According to DFT-r2SCAN, YZn2O6 (P-31m) has a mean atomic volume of 11.9 A^3/atom.
According to DFT-PBEsol, Pb3CdSnTe5 (R3m) has a mean atomic volume of 31.6 A^3/atom.
At the DFT-PBEsol level, LuPt2Al (Fm-3m) shows a mean atomic volume of 16.9 A^3/atom.
According to MEAM (force field), Ti7Ni6 (R-3m) has a mean atomic volume of 13.7 A^3/atom.
At the DFT-PBEsol level, Fe5B2Si (I4/mcm) shows a mean atomic volume of 9.5 A^3/atom.
At the DFT-PBEsol level, Rb2PbBr2I2 (I4/mmm) shows a mean atomic volume of 44.4 A^3/atom.
At the rev-vdW-DF2 level, Ge3Bi2Te6 (R-3m) shows a mean atomic volume of 30.5 A^3/atom. Measurements on Ge3Bi2Te6 (R3m) find a volume of 28.37 Å³/atom (diffraction).
At the rev-vdW-DF2 level, NbSe2 (P63/mmc) (-1.5% uniaxial strain along [1-100]) shows a mean atomic volume of 21.2 A^3/atom. In experiments on unstrained NbSe2 (P-6m2), the volume is 22.24 Å³/atom (diffraction).
According to DFT-HSE06, ZrRhGa (P63/mmc) has a mean atomic volume of 16.3 A^3/atom.
According to DFT-PBEsol, Li4YSc3Te8 (C2/m) has a mean atomic volume of 25.4 A^3/atom.
At the HISS level, orthorhombic Ti3Sn (pressure: 12 GPa) shows a mean atomic volume of 16.2 A^3/atom.
At the r2SCAN+D3(BJ) level, InGaS3 (Cmc21) (-1% uniaxial deformation along [001]) shows a mean atomic volume of 22.1 A^3/atom.
At the MACE-MPA-0 (machine-learned potential) level, ilmenite NiTiO3 (-2% uniaxial deformation along [0001]) shows a mean atomic volume of 10.3 A^3/atom. In the lab, unstrained NiTiO3 (R-3) shows a volume of 10.08 Å³/atom (diffraction).
According to vdW-DF-C09, MgCd3S4 (R3m) has a mean atomic volume of 24.6 A^3/atom.
According to r2SCAN+rVV10, TaMoCo5Rh (P4/mmm) has a mean atomic volume of 11.8 A^3/atom.
At the rev-vdW-DF2 level, TaW3S5Se3 (Cm) (+1% (100) biaxial strain) shows a mean atomic volume of 19.6 A^3/atom.
At the BEEF-vdW level, Ta8Ru3In (P4/mmm) shows a mean atomic volume of 17.6 A^3/atom.
At the r2SCAN+D3(BJ) level, C18H14O2Se2 (P-1) (+1.5% (010) biaxial strain) shows a mean atomic volume of 10.9 A^3/atom.
According to DFT-r2SCAN, CoAg4Cu5 (P3m1) has a mean atomic volume of 14.0 A^3/atom.
According to DFT-PBEsol, Ta5Cr4 (I4/mmm) has a mean atomic volume of 14.8 A^3/atom.
According to MACE-MPA-0 (machine-learned potential), TiMnCo6 (P4/mmm) has a mean atomic volume of 11.5 A^3/atom.
At the DFT-r2SCAN level, Ti6AgSe8 (R-3) shows a mean atomic volume of 22.0 A^3/atom.
According to DFT-HSE06, CrRh2 (Pnma) has a mean atomic volume of 12.7 A^3/atom.
At the rVV10 level, K2LaSbTe3S (Pm) shows a mean atomic volume of 35.6 A^3/atom.